First-principles data

Formula; Space group; Case; Theory; Remark; Result; experimental value
InGaAl₂P₄; P4̄2m; -; r²SCAN; -; "minimum optical phonon frequency ω_min at the Γ point (imaginary modes negative) 85.77 cm^-1; mean high-frequency relative permittivity 8.368; isotropic average of the lattice thermal conductivity tensor at 300 K 34.73 W m-1 K-1; lattice thermal conductivity perpendicular to the c axis at 300 K 37.41 W m-1 K-1; κph ∥ c at 300 K 29.37 W m-1 K-1; isotopically pure lattice thermal conductivity κ_pure at 300 K, averaged over x, y and z 35.13 W m-1 K-1"; -
ZrTaC; C2/m; -; HSE06; -; ΔEf -0.7 eV/atom; -
YSc₆InN₈; Cmmm; -; GW (G0W0 from HSE06); -; calculated bandgap 1.6 eV; -
cesium azide; P4/mmm; -; WC; -; ΔEf -0.2 eV/atom; CsN3 (I4/mcm): formation enthalpy -2.4 kcal/mol (298 K)
HgZnTe2; I-42d; at 3 GPa; HISS; without LO-TO splitting; top zone-centre optical mode 204 cm^-1; -
Rb₂InBiBr₄Cl₂; P1; -; HSE06; -; "highest phonon frequency at q = 0 for the cell used in the calculation 214.7 cm^-1; enthalpy of mixing ΔH_mix from the R3 end members Rb₂InBiCl₆ and Rb₂InBiBr₆ 1.303 meV/atom"; -
Au₃SbSeTe₃; R3m; -; optB88-vdW; -; ΔEf 0.1 eV/atom; -
CuAu-ordered copper aluminum sulfide; -; -; r²SCAN; -; mean atomic volume 18 A^3/atom; CuAlS2 (I-42d): volume 18.38 Å³/atom (diffraction)
Ca₃Sr₃As₄P₂; P6̄2m; -; LDA; doubtful: it includes the strain energy of another functional's geometry; ΔEf -1.2 eV/atom; -
Rb₃LuBrCl₅; P1; -; r²SCAN; -; electron band mass 0.45 m_e; -
Sc₄Zn₃Si; R3̄m; -; PBEsol; -; bulk resistivity at room temperature 41 micro-ohm cm; -
Al₃GaGeAs₂Se; Cm; -; PBEsol; -; electron band mass 0.34 m_e; -
CuTi₂P₃; P4̄m2; -; r2SCAN+SOC; -; DOS near EF (about ±0.4 eV) 0.455 states/eV per atom; -
Ba4CdTe5; I4/mmm; -; PBEsol; -; ΘD (elastic) 167.5 K; -
Sc₂SbAsSe₆; Pm; -; PBEsol; -; mean atomic volume 25 A^3/atom; -
AgGa2AsSe2; I-4m2; -; BEEF-vdW; -; ΔEf -0.4 eV/atom; -
L12 Ni₃Ga; -; -; LDA; -; magnetic moment per atom 0.1 Bohr magnetons per atom; "Ni3Ga (Pm-3m): saturation moment per atom 0.029 μB (doped with 0.1 at.% Fe; printed per Fe atom, magnetization)"
Mo₃As; Pm3̄n; -; PET-OMat-S (machine-learned potential); without LO-TO splitting; top zone-centre optical mode 293 cm^-1; -
HgGa₄P₄Te; R3m; -; LDA; -; DOS near EF (about ±0.2 eV) 0.085 states/eV per atom; -
In₄Ga₃AlSb₈; P4̄m2; -; AK13; -; mh* (harmonic average over directions) 0.090 m_e; -
Cd₂HgSTe₂; Imm2; -; evGW0@r2SCAN; -; calculated direct gap Eg,dir 0.817 eV; -
Li₂GaScO₄; P2/m; -; r²SCAN; -; mean atomic volume 9 A^3/atom; -
indium(III) arsenate; Cmcm; -; optB88-vdW; -; mh* (harmonic average over directions) 1.742 m_e; -
BaPd₂Ge; R3̄m; -; r2SCAN+rVV10; -; ΔEf -0.7 eV/atom; -
zinc-blende gallium(III) phosphide; F4̄3m; -; GFN1-xTB (tight binding); -; mean atomic volume 23 A^3/atom; volume 20.24 Å³/atom (diffraction)
K2NaSb; F-43m; -; r²SCAN; -; "unit cell dimension a 8.092 Å; ρ 2.795 g/cc; average distance from each atom to its closest neighbor 3.504 Å"; -
V₄SiTe₈; F4̄3m; -; PBEsol; without LO-TO splitting; top zone-centre optical mode 324 cm^-1; -
HfMoZrCN₂; Cmcm; -; optB88-vdW; -; DOS near EF (about ±0.4 eV) 0.548 states/eV per atom; -
aluminium sulfide; Cc; -; BEEF-vdW; -; ΔEf -1.2 eV/atom; Al2S3 (P61): formation enthalpy -172.9 kcal/mol (298 K, combustion microbomb calorimetry)
Ba₃HfZrTiO₉; P3m1; -; PBEsol; -; electron band mass 0.62 m_e; -
Sc₂InAlN₄; Pm; -; PBEsol; -; bulk modulus B0 142 GPa; -
CuAuAl₂S₄; I4̄; -; r²SCAN; -; calculated bandgap 1.7 eV; -